Task: estimate the PBEsol result for ScInSi2O7 [C2] (-2% biaxial strain in the (010) plane).
Answer: longest distance from Si to its first shell of neighbours 1.643 Å and strain normal to the (010) plane 2.337 %

Q: What does PBE give for YSc6AlN8 [Pmm2]?
A: The volume is 11.6 Å³/atom.

Q: What does PBEsol give for Cd2HgTe3 [I-4m2]?
A: The lattice constant a is 4.597 Å, the lattice constant c is 19.35 Å, the density is 6.562 g/cm³ and the mean distance to the nearest neighbour is 2.805 Å.

Q: What does SevenNet-l3i5 (machine-learned potential) give for NbSe2F [P4/mmm]?
A: The energy of formation is -1.08 eV/atom.

Task: estimate the LDA result for GeSb2S4 [R-3m] (-1% biaxial strain in the (0001) plane).
Answer: density of states within about 0.2 eV of the Fermi level 0.361 states/eV per atom, energy relative to the unstrained cell 1.727 meV/atom and mean in-plane stress, positive in tension -1.382 GPa

Q: What does rigid-ion Morse (force field) give for B-type Sc2O3 (+4.5% uniaxial strain along [001], other dimensions held)?
A: The energy relative to the unstrained cell is 27.02 meV/atom and the uniaxial stress, positive in tension is 15.99 GPa.

In experiments on unstrained FeCoPtNi (alloy, Fm-3m), the saturation moment per atom is 1.452 μB (50 K, isothermal magnetization).
Task: estimate the vdW-DF-C09 result for FeCoPtNi [Pmm2] (+1.6% uniaxial strain along [010]).
Answer: net moment 1.36 μB/atom

Q: What does LDA give for Co2RhNiP2 [P-62m] (remark: doubtful)?
A: The density of states within about 0.4 eV of the Fermi level is 0.844 states/eV per atom and the spin polarisation near the Fermi level is -7.94 %.

Measurements on LaCrO3 (perovskite, Pnma) find an ordered moment of 2.8 μB (for Cr).
Q: What does LDA give for LaCrO3 [P63/mmc]?
A: The density of states within about 0.2 eV of the Fermi level is 0.656 states/eV per atom, the spin polarisation near the Fermi level is 100 % and the largest spin moment on one atom is 3.104 μB.

Q: What does PBEsol give for Sc3InAl2N6 [Cm]?
A: The shortest distance from In to its first shell of neighbours is 2.210 Å and the longest distance from In to its first shell of neighbours is 2.305 Å.

Q: What does PBE give for Cs2CuBiBr6 [Fm-3m]?
A: The calculated smallest direct gap is 1.528 eV.

Experimentally, CsCoCl3 (P63/mmc) has a volume of 27.09 Å³/atom (diffraction).
Task: estimate the PBE result for CsCoCl3 [P63/mmc] (spins ferromagnetic).
Answer: volume 28.2 Å³/atom

Task: estimate the PBE result for Mo3Fe3Sn2 [Amm2] (-2.4% uniaxial strain along [001]).
Answer: net moment 0.90 μB/atom

Task: estimate the LDA result for NaICl2 [R-3m].
Answer: density 3.364 g/cm³, mean distance to the nearest neighbour 2.679 Å, lattice constant a 5.347 Å, lattice constant c 13.21 Å and mean distance from the Na site to its 8 nearest neighbours 3.277 Å

Q: What does MACE-MPA-0 (machine-learned potential) give for Ta2WSi6 [C222]?
A: The bulk modulus is 277 GPa.

Task: estimate the PBEsol result for HfZr2SnO8 [Amm2].
Answer: volume 11.2 Å³/atom

Experimentally, unstrained GaN (P63mc) has a volume of 11.52 Å³/atom (diffraction).
Q: What does GFN1-xTB (tight binding) give for GaN (-0.5% uniaxial strain along [0001])?
A: The volume is 12.9 Å³/atom.

Task: estimate the PBEsol result for Rh5B4 [P63/mmc] (at 10 GPa) (remark: doubtful).
Answer: density of states within about 0.4 eV of the Fermi level 0.311 states/eV per atom

Task: estimate the PBE result for MnVO4 [P21/c] (+2.4% biaxial strain in the (010) plane, other dimensions held).
Answer: density of states within about 0.4 eV of the Fermi level 0.318 states/eV per atom, spin polarisation near the Fermi level 73.32 %, largest spin moment on one atom 2.852 μB, energy relative to the unstrained cell 16.22 meV/atom and mean in-plane stress, positive in tension 10.54 GPa

Task: estimate the PBEsol result for ThCr2Si2-type LaCo2P2 (+3% biaxial strain in the (110) plane, other dimensions held) (remark: doubtful).
Answer: energy relative to the unstrained cell 23.16 meV/atom

Q: What does PBEsol give for K2SnO3 [Pnma] (+4.5% biaxial strain in the (100) plane, other dimensions held)?
A: The mean distance to the nearest neighbour is 2.271 Å, the shortest distance from K to its first shell of neighbours is 2.773 Å and the longest distance from K to its first shell of neighbours is 3.165 Å.

Task: estimate the r²SCAN result for NbV3O8 [Cmmm].
Answer: density of states within about 0.4 eV of the Fermi level 0.377 states/eV per atom, spin polarisation near the Fermi level 99.71 % and largest spin moment on one atom 1.394 μB

Q: What does GW (G₀W₀@PBE) give for cubic SrF2 [Fm-3m]?
A: The calculated band gap is 10.20 eV.

Q: What does PET-MAD-S 1.6 (machine-learned potential) give for tetragonal Sr2MgWO6?
A: The volume is 12.4 Å³/atom.

Task: estimate the MS2 result for L11 PtPd [R-3m] (-1% biaxial strain in the (0001) plane).
Answer: volume 14.6 Å³/atom

In the lab, MoWSe4 (alloy, P63/mmc) shows a smallest direct gap of 1.6 eV (80 K, reflectance).
Q: What does rev-vdW-DF2 give for MoWSe4 [P-3m1]?
A: The calculated smallest direct gap is 1.269 eV.

Q: What does HSE06@PBE give for Ga6AlAs6Sb [Cm] (at 1 GPa)?
A: The calculated band gap is 1.11 eV.

Task: estimate the PBE0 result for YLuO3 [R3c] (-1.5% uniaxial strain along [11-20]) (remark: doubtful: it includes the strain energy of another functional's geometry).
Answer: energy relative to the unstrained cell 3.084 meV/atom

Task: estimate the PET-MAD-S 1.6 (machine-learned potential) result for TaNbO5 [Pmc21] (-1.2% biaxial strain in the (010) plane).
Answer: volume 17.6 Å³/atom

Q: What does PET-OMat-S+D3(BJ) (machine-learned potential) give for MnCdCu4Si2Se8 [Pm]?
A: The energy of formation is -0.32 eV/atom.

Q: What does PBE give for alpha-LiSiNO (remark: doubtful: it includes the strain energy of another functional's geometry)?
A: The energy of formation is -1.79 eV/atom.

Q: What does PBE give for HfTa3O8 [Immm] (at 3 GPa)?
A: The lattice constant a is 6.003 Å, the lattice constant b is 6.887 Å, the lattice constant c is 7.002 Å, the density is 9.744 g/cm³, the mean distance to the nearest neighbour is 2.028 Å and the mean distance from the Ta site to its 6 nearest neighbours is 2.051 Å.